First-principles data

crystal; space group; case; theory; remark; result; measured
Ta₈Nb₂CrMo; I4/mmm; -; SevenNet-0 (machine-learned potential); without LO-TO splitting; highest optical phonon frequency at Γ 146 1/cm; -
barium chromate(V); R3̄m; under biaxial strain of +2.25% in the (101̄0) plane, other dimensions fixed; SevenNet-0 (machine-learned potential); -; "E_strained − E_unstrained 5.725 meV/atom; ⟨σ∥⟩ (tension positive) 2.276 GPa"; -
YCu; Cmcm; -; r2SCAN; -; "D(E) averaged from about 0.2 eV below to about 0.2 eV above EF 0.780 states/eV per atom; average Fermi velocity 3.426 10⁵ m/s; GH 16.02 GPa; VRH Young's modulus 44.68 GPa; Poisson's ratio (Voigt–Reuss–Hill average) 0.394; polycrystalline longitudinal sound velocity 3.953 km s⁻¹"; YCu (Pm-3m): Poisson's ratio 0.3 (from measured elastic constants)
Sr₄GaSi₃; Pmm2; +1% strain applied along the [001] axis; r2SCAN; -; "D(E) averaged from about 0.2 eV below to about 0.2 eV above EF 0.274 states/eV per atom; E_strained − E_unstrained 0.517 meV/atom; uniaxial stress (+ tensile, − compressive) 0.612 GPa"; -
Ge₃Bi₂Te₆; R3m; pressurized to 6 GPa; r2SCAN+rVV10; -; V/N 26.9 Å3/atom; Ge3Bi2Te6 (R3m) at ambient pressure: volume 28.37 Å³/atom (diffraction)
Rb₄AgH₅; R3̄m; -; HSE06; -; "density 3.372 g/cm^3; average nearest-neighbor distance 2.778 angstrom; lattice constant a 3.947 angstrom; c lattice constant 49.80 angstrom; average nearest-neighbor distance at the 6-coordinate Ag site 2.477 angstrom"; -
Y₄SnGeSe₂; P2/m; -; LAK; -; V/N 27.3 Å3/atom; -
rock-salt RbF; Fm-3m; +2% uniaxial strain along [001], other dimensions held; PBEsol; -; εs 7.3; unstrained RbF (NaCl type, Fm-3m): static permittivity 6.48
Ta₂WRu₄Co; C2/m; -; r2SCAN; -; D(E) averaged from about 0.2 eV below to about 0.2 eV above EF 1.023 states/eV per atom; -
CaSrPBr; R3m; -; PBEsol; -; bulk modulus B0 35 GPa; -
Ba₂Ti₁₃O₂₂; Cmce; -; PBEsol+DMFT; -; "largest long-lived d-shell local moment in the paramagnetic state 0.319 μ_B; max. d-shell μ_inst 1.379 μ_B; quasiparticle mass enhancement 1.468"; -
Ga₂AlPAs₂; Imm2; -; HSEsol; -; calculated band gap Eg 1.99 eV; -
magnesium gallium oxide; Cmce; -; HSE06; -; "density 4.955 g/cm^3; average nearest-neighbor distance 1.878 angstrom; lattice constant a 5.645 angstrom; lattice constant b 10.74 angstrom; c lattice constant 5.034 angstrom; average nearest-neighbor distance at the 4-coordinate Ga site 1.861 angstrom"; MgGa2O4 (spinel, Fd-3m): density 5.317 g/cm³ (single crystal, X-ray density)
TaMoCN; R3̄m; -; r2SCAN; -; "density 11.67 g/cm^3; average nearest-neighbor distance 2.166 angstrom; lattice constant a 3.141 angstrom; c lattice constant 30.27 angstrom; average nearest-neighbor distance at the 6-coordinate Mo site 2.204 angstrom"; -
KTaO2; R3m; -; SevenNet-l3i5 (machine-learned potential); -; "elastic stiffness constant C44 56.21 GPa; Poisson's ratio (Voigt–Reuss–Hill average) 0.302; polycrystalline longitudinal sound velocity 5.622 km s⁻¹; speed of sound (shear waves, polycrystal) 2.993 km s⁻¹; θD^el 425.4 K"; -
CaAg₂S₂; I4₁/amd; -; HLE17; -; electron band mass 0.40 m_e; -
Mg₂In₃; R3̄m; -4.5% isotropic strain within the (112̄0) plane; PBEsol; -; "D(E) averaged from about 0.2 eV below to about 0.2 eV above EF 0.355 states/eV per atom; E_strained − E_unstrained 22.26 meV/atom; ⟨σ∥⟩ (tension positive) -3.231 GPa"; -
Li2AgF3; P-3m1; at 6 GPa; LAK; -; electron band mass 1.18 m_e; -
CdPbCu4O6; Pmm2; -; SevenNet-0 (machine-learned potential); -; wavenumber of the lowest-lying optical phonon at the Brillouin zone centre (negative if imaginary) 38.73 1/cm; -
MoAg₇; I4/mmm; -; r2SCAN; not the ground state; calculated band gap Eg 0.00 eV; -
TiW₃S₄Se₄; P3m1; -; HISS; doubtful; calculated minimum direct band gap 1.705 eV; -
K₄Cu₂AsSb; Amm2; -; r2SCAN; -; electron band mass 0.39 m_e; -
Hg₃Be₂Se₄Te; R3m; -; PET-OMat-S (machine-learned potential); -; heat of formation -0.24 eV per atom; -
ZnWO4; P2/c; +2% biaxial strain in the (010) plane, other dimensions held; PBEsol; doubtful; hole effective mass (harmonic mean over directions) 1.607 m_e; -
lanthanum lutetium oxide; P3m1; +0.8% isotropic strain within the (112̄0) plane; PET-OMat-S (machine-learned potential); -; V/N 14.8 Å3/atom; -
C10H10O4Te2; P-1; -; HSE06+D3; -; calculated band gap Eg 3.44 eV; -
Ba2SeH2; I4/mmm; -; vdW-DF3-opt2; doubtful: it includes the strain energy of another functional's geometry; heat of formation -1.18 eV per atom; -
Al8P7As; Fmm2; -; r2SCAN+D3(BJ); -; calculated band gap Eg 1.83 eV; -
Pb₄H₆Cl₁₀Si₄; P1̄; -; HSE06+D3; -; calculated band gap Eg 3.16 eV; -
ErSeBr; Pmmn; -; TASK; not the ground state; largest local spin magnetic moment μ_spin 2.800 μ_B; -
BaLuCuTe3; Cmcm; -; WC; -; hole effective mass (harmonic mean over directions) 0.292 m_e; -
TiCo; Pm3̄m; -2% isotropic strain within the (110) plane; r2SCAN; -; "D(E) averaged from about 0.2 eV below to about 0.2 eV above EF 0.594 states/eV per atom; average Fermi velocity 4.351 10⁵ m/s; electron spin polarization in an energy window around EF 67.73 %; largest local spin magnetic moment μ_spin 1.364 μ_B"; -